trigonal Ge7Si5 (P3m1) by HSE06 -> calculated maximum gap around the Fermi energy 0.865 eV, calculated HOMO-LUMO energy gap ΔE_HL 0.865 eV
hexagonal ordered W0.25Mo0.75N (P-6m2) by PBEsol -> density of states within about 0.4 eV of the Fermi energy 0.383 states/eV per atom
cubic ordered Sn0.875Ge0.125 (P-43m) by PBE -> density of states within about 0.4 eV of the Fermi energy 0.119 states/eV per atom, Hill-averaged shear modulus G_H 21.41 GPa, Young's modulus (Voigt–Reuss–Hill average) 54.02 GPa, mixing energy relative to Ge and Sn in the Fd-3m structure 20.75 meV per atom, VRH Poisson's ratio 0.262, Vickers hardness (empirical model) 3.233 GPa
rhombohedral Li2AgGe(0001) surface (R-3m), 14.4 Å film by PBE -> average nearest-neighbor distance 2.600 Å, film thickness t from the outermost nuclear positions 13.09 Å, shortest nearest-neighbor distance 2.562 Å
In6PAs5 (P3m1), neutral In vacancy (site 1 of 6), 36-atom cell by optB88-vdW -> net spin magnetization integrated over the cell 0.912 μ_B, maximum local spin moment 0.108 μ_B
r-boron nitride, ultrathin sheet, 3 layers by rev-vdW-DF2 -> calculated direct band gap 4.370 eV [experiment: BN (hexagonal (layered), P63/mmc): smallest direct gap 6.42 eV (film, 300 K, photocurrent excitation spectroscopy)]
rock-salt LiCl (Fm-3m), (110) surface, 3.6 Å film by r²SCAN -> surface energy per unit area 0.30 J m⁻²
monoclinic GeSi2O6 (C2), Al substitutional on Si (Al_Si), 25% Al by AM05 -> net spin magnetization integrated over the cell 1 μ_B, maximum local spin moment 0.219 μ_B